Computed values

Crystal	Space group	System	lab value	Theory	Remark	Result
V6RhGa	Pm-3	Ag substituting for Rh, 1 in 4	-	DFT (LDA)	-	average DOS within approximately ±0.4 eV of the Fermi level 1.212 states/eV per atom
ScBiO3	P21/c	(100) surface, 13.0 Å film	-	DFT-HSE06	-	theoretical direct band gap 4.154 eV
InSiCN	P3m1	-	-	PBE0	-	atomic volume 12.5 A^3/atom
Sc2HfRu3	P4/mmm	H_i^× defect, 24-atom cell, from the pure elements	-	r2SCAN+SOC	-	formation enthalpy -0.81 eV
Zr	Fm-3m	Ti_Zr defect, 1 in 27	-	r2SCAN+SOC	-	average DOS within approximately ±0.4 eV of the Fermi level 1.410 states/eV per atom
LaIr2Al3	Cmcm	neutral La-on-Ir antisite, 24-atom cell	-	DFT-r2SCAN	-	average DOS within approximately ±0.4 eV of the Fermi level 0.403 states/eV per atom
LiTiSi2O6	C2/c	(110) surface, 12.6 Å film	-	DFT-r2SCAN	-	E_vac − E_CBM 3.71 eV
ScNi2Sb (11-20) surface	P63/mmc	10.5 Å film	-	DFT-r2SCAN	-	average DOS within approximately ±0.2 eV of the Fermi level 0.586 states/eV per atom
ScPt2Si (110) surface	Cmcm	3.4 Å film	-	DFT (LDA)	doubtful: it includes the strain energy of another functional's geometry	surface energy per unit area 1.76 J/m^2
Cu2HgSiS4	Pmn21	vanadium on the silicon site, 1 in 4	-	DFT-PBEsol	-	net μ_spin per cell 1 μ_B; maximum atom-resolved spin moment 0.844 μ_B
HfZrSbAs	P-3m1	-	-	DFT-PBEsol	-	average DOS within approximately ±0.4 eV of the Fermi level 0.292 states/eV per atom
MnTa2S4Se2	P3m1	Zr_Ta defect (site 1 of 2), 1 in 8	-	DFT-r2SCAN	not the ground state; doubtful: it includes the strain energy of another functional's geometry	substitution energy E_sub -0.85 eV
Ti3IrO	I4/mcm	Fe_Ir defect, 1 in 8	-	SOGGA	-	average DOS within approximately ±0.4 eV of the Fermi level 0.765 states/eV per atom
Sc2PdCu (110) surface	P4/mmm	4.6 Å film	-	r2SCAN+SOC	-	surface energy per unit area 1.30 J/m^2
La2Pd4AgSb3	C222	As_Sb defect (5-fold site), 1 in 9	-	r2SCAN+SOC	-	average DOS within approximately ±0.4 eV of the Fermi level 0.394 states/eV per atom
MgLa2Cu4Si3	C222	Al_Si defect (5-fold site), 1 in 9	-	DFT-r2SCAN	-	substitution energy E_sub 0.69 eV
K4AuBr2Cl	P2/m	-	-	DFT-r2SCAN	-	mean interatomic distance between potassium and its 6 nearest neighbouring atoms 3.275 Å
Ta4VMoC4	P-1	Zr_Ta defect (site 2 of 2), 1 in 12	-	PET-OMAD-S (machine-learned potential)	-	substitution energy E_sub -0.04 eV
Zr3Pt3AlGa2	Amm2	-	-	DFT-r2SCAN	-	average DOS within approximately ±0.4 eV of the Fermi level 0.356 states/eV per atom
Mg6Ga5N	R-3c	Si_Ga defect (10-fold site), 1 in 10	-	SOGGA	doubtful: it includes the strain energy of another functional's geometry	substitution energy E_sub 0.49 eV
Cd2ZnSe3 (110) surface	Cmc21	4.1 Å film	bulk Cd2ZnSe3 (alloy, P63mc): band gap 1.99 eV (295 K, photoluminescence)	HSE12	-	theoretical bandgap energy 3.52 eV
SrMgNiGa (11-20) surface	R3m	8.5 Å film	-	HSE12s	doubtful: it includes the strain energy of another functional's geometry	surface energy per unit area 0.81 J/m^2
Pt3GeBi5 (10-10) surface	P31m	17.1 Å film	-	DFT-PBEsol	-	surface energy per unit area 0.75 J/m^2
SrPd2Al	Pmmn	(010) surface, 13.7 Å film	-	DFT-PBEsol	doubtful	average DOS within approximately ±0.2 eV of the Fermi level 0.400 states/eV per atom
K2HOBr (100) surface	P21/m	12.6 Å film	-	DFT-HSE06	-	theoretical bandgap energy 4.76 eV
Zr5Te4	I4/m	Re_Zr defect (12-fold site), 1 in 15	-	DFT-PBEsol	-	average DOS within approximately ±0.4 eV of the Fermi level 0.582 states/eV per atom
BaPdO3	C2/m	(100) surface, 4.9 Å film	-	DFT-PBEsol	-	E_vac − E_CBM 2.46 eV
Fe3Ni2Pt4	Imm2	-	-	EAM (force field)	-	VRH shear modulus G 51.96 GPa; Hill-averaged Young's modulus 143.2 GPa; largest normal-mode wavenumber at the simulation cell's Brillouin-zone center 254.2 cm^-1; alloy formation enthalpy from the I4/mmm parent compounds Fe5Pt4 and Ni5Pt4 -4.532 meV/atom; Poisson's ratio (Hill) 0.378; longitudinal acoustic velocity (polycrystalline average) 4.105 km s⁻¹
RuN2	Pnnm	-	-	WC	-	average DOS within approximately ±0.4 eV of the Fermi level 0.516 states/eV per atom
SnGeSi4N8	I-4	Si_i^× defect, 56-atom cell, from the pure elements	-	DFT-PBEsol	doubtful: the cell isn't fully relaxed	formation enthalpy 4.91 eV
CaLa2Ni4Ga2 (010) surface	C2/m	6.2 Å film	-	PET-OMat-S (machine-learned potential)	-	surface energy per unit area 1.05 J/m^2
Mg2Au4AgAl (11-20) surface	R-3m	6.8 Å film	-	DFT-HSE06	-	work function 4.33 eV